DFT results

With PET-OMat-S+D3(BJ) (machine-learned potential), we obtain for a two-dimensional (2D) nanosheet of 3R-molybdenum disulfide (1 layer) a ΔHf of -0.93 eV per atom. Calculations on As substituting for Ge (7-fold site) in Pt5NiGe3Si [Amm2] (1 in 9) with DFT (LDA) yield a density of states N(E) averaged over approximately EF ± 0.4 eV of 0.401 states/eV per atom. Calculations on the (001) surface of rutile magnesium fluoride (4.6 Å film) with DFT-r2SCAN (remark: doubtful: it includes the strain energy of another functional's geometry) yield a γ_surf of 1.27 J m⁻². Calculations on the (001) surface of tetragonal lithium scandate [#92] (6.6 Å film) with DFT-PBEsol yield a calculated smallest direct gap of 3.431 eV. With MEAM (force field), we obtain for rhombohedral Ni2Cu3 [#166] a V/N of 11.4 Å^3/atom. With DFT (LDA), we obtain for a (001) film of Ta3Ge2Si4 (about 13 Å thick ({0001} on the underlying hexagonal axes), with Sn for the outermost Si) a density of states N(E) averaged over approximately EF ± 0.2 eV of 0.618 states/eV per atom. With DFT-PBE, we obtain for the (0001) surface of hexagonal NbCo3 [#194] (6.2 Å film) a work function of 4.92 eV. Calculations on the (110) surface of tetragonal MgHfN2 [#122] (6.9 Å film) with DFT-PBE yield a conduction band minimum below the vacuum level of 2.69 eV. With SCAN, we obtain for the (010) surface of monoclinic sodium hydroxide (5.1 Å film) an ionization energy of 4.46 eV. With DFT (LDA), we obtain for 2H-tungsten disulfide [#194] a calculated largest eigenvalue gap in the neighborhood of the Fermi level of 0.944 eV and a calculated E_LUMO − E_HOMO of 0.944 eV. As measured, it has a band gap of 1.35 eV (2H). With DFT-PBE, we obtain for monoclinic ordered Sc0.5In0.5N [#12] a calculated Eg of 1.48 eV. With DFT (LDA), we obtain for ZrTi3Si4 [Pm] a density of states N(E) averaged over approximately EF ± 0.4 eV of 0.381 states/eV per atom. With DFT-PBEsol, we obtain for the (0001) surface of hexagonal ScSn3 [#194] (11.3 Å film) a γ_surf of 0.50 J m⁻². Calculations on the (110) surface of B2 TiRu (13.1 Å film) with DFT-PBE yield a work function of 4.42 eV. With DFT-PBE, we obtain for the (11-20) surface of trigonal ordered Mg0.5Cd0.25Zn0.25O [#156] (6.7 Å film) a γ_surf of 0.93 J m⁻². Calculations on Zn substituting for Cu in YCu2Er [Fm-3m] (1 in 16) with DFT-PBEsol (remark: doubtful) yield a largest single-site spin moment (m_max) of 2.534 Bohr magnetons and a spin polarisation in the vicinity of the Fermi level of -63.13 %. With DFT-PBEsol, we obtain for the (100) surface of monoclinic TiNbGe2Si2 [#5] (6.4 Å film) a work function of 4.29 eV. Calculations on rhombohedral ordered InP0.6Sb0.4 [#160] with DFT-PBEsol yield a bulk elastic modulus of 54 GPa. Calculations on In4GaSb3As2 [Cm] with DFT-PBE (remark: doubtful: it includes the strain energy of another functional's geometry) yield a mixing enthalpy with respect to Imm2 In4GaSb5 and Imm2 In4GaAs5 of 10.02 meV atom⁻¹. Calculations on PdNiGe2 [Pmn21] with DFT (LDA) (remark: doubtful: it includes the strain energy of another functional's geometry) yield a ΔHf of -0.39 eV per atom. With DFT-PBEsol, we obtain for the (010) surface of HfTaNbC3 [Imm2] (4.5 Å film) a density of states N(E) averaged over approximately EF ± 0.2 eV of 0.370 states/eV per atom. With PBE+D3(BJ), we obtain for the (100) surface of orthorhombic InGa2N3 [#36] (9.9 Å film) an ionization energy of 6.05 eV. Calculations on the (110) surface of indium antimonide (11.5 Å film) with DFT-PBE yield an ionization energy of 4.49 eV. In experiments on it, the ionisation energy is 4.77 eV (single crystal, (110) face, 300 K, p-type, 5e14 cm-3, photoelectric emission). Calculations on a neutral hafnium interstitial (Hf_i) in trigonal ordered Hf0.5Zr0.5S2 [#164] (24-atom cell) with PBE+D3(BJ) yield a greatest distance moved by any host atom of 0.162 angstrom. Calculations on the (110) surface of HfTiSi4 [F222] (8.5 Å film) with DFT (LDA) yield a work function of 4.34 eV. With DFT-PBE, we obtain for a thin film exposing the (110) face of zirconium disilicide (about 7 Å thick) (remark: doubtful) a density of states N(E) averaged over approximately EF ± 0.2 eV of 0.403 states/eV per atom. With DFT-PBEsol, we obtain for the (10-10) surface of Nb2CN [R-3m] (4.5 Å film) a γ_surf of 3.06 J m⁻². Calculations on AgAl [P-6m2] with DFT (LDA) yield a density of states N(E) averaged over approximately EF ± 0.4 eV of 0.236 states/eV per atom. With DFT-r2SCAN, we obtain for orthorhombic Sr2CrO4Cl [#57] (remark: doubtful: it includes the strain energy of another functional's geometry) a ΔHf of -2.79 eV per atom. Calculations on a thin film exposing the (0001) face of Fe3Co2 (about 8 Å thick ({111} on the underlying cubic axes), with Pd for the outermost Co) with DFT-PBEsol yield a density of states N(E) averaged over approximately EF ± 0.2 eV of 1.005 states/eV per atom, a spin polarisation in the vicinity of the Fermi level of -77.80 % and a largest single-site spin moment (m_max) of 2.873 Bohr magnetons. With rev-vdW-DF2, we obtain for the (100) surface of monoclinic NbWSi4 [#12] (4.0 Å film) (remark: doubtful: it includes the strain energy of another functional's geometry) a γ_surf of 2.27 J m⁻². With PBE0@PBE, we obtain for the (11-20) surface of CaCd2P2 [P-3m1] (6.5 Å film) an ionization energy of 5.18 eV.